Formula	Space group	System	experiment	Functional	Remark	Highest optical phonon frequency at Γ [cm⁻¹]
Hf3Zr	Pmm2	-	-	PET-OMAD-S (machine-learned potential)	without LO-TO splitting	141
BiIn2SbTe6	Cm, No. 8	-	-	rVV10	without LO-TO splitting	148
Cs2Ga2BrCl5	P1, No. 1	+1% biaxial strain parallel to (001)	-	PBEsol	without LO-TO splitting	355
zincblende GaN	F-43m, No. 216	under 3 GPa	GaN (F-43m) at ambient pressure: highest zone-centre phonon = 552 cm⁻¹	PBEsol	without LO-TO splitting	546
CdCoNiPb	F-43m, No. 216	at the lattice parameters of CdRhNiPb	-	HSE06	without LO-TO splitting	165
VMoPd	P4/nmm, No. 129	-	-	PET-OMAD-S (machine-learned potential)	without LO-TO splitting	261
Sn3S2Te	P-3m1, No. 164	-	-	r²SCAN	without LO-TO splitting	218
ZnIn2SnN4	I-42m	-	-	PBEsol	without LO-TO splitting	610
NbAs2	C2/m	+1.5% biaxial strain in the (001) plane	unstrained NbAs2 (monoclinic, C2/m): highest zone-centre phonon = 300 cm⁻¹ (single crystal, 10 K, polarized Raman scattering)	r²SCAN	without LO-TO splitting	280
HgAlSI	P3m1, No. 156	-	-	r²SCAN	without LO-TO splitting	450
NiCo2Pd	P4mm, No. 99	-	-	r²SCAN	without LO-TO splitting	267
VAu	P4/nmm	at 4 GPa	-	MACE-MPA-0 (machine-learned potential)	without LO-TO splitting	180
NiGaAl	F-43m, No. 216	at the lattice parameters of CuGaAl	-	SevenNet-0 (machine-learned potential)	without LO-TO splitting	199
Lu4C3	I-43d, No. 220	-	-	PBEsol	without LO-TO splitting	554
Li2Nb2Se3O	P3m1	-	-	PBEsol	without LO-TO splitting	481
HgZn3S3Te	R3m, No. 160	+0.8% [1-100] uniaxial strain	-	Stillinger-Weber (force field)	without LO-TO splitting	452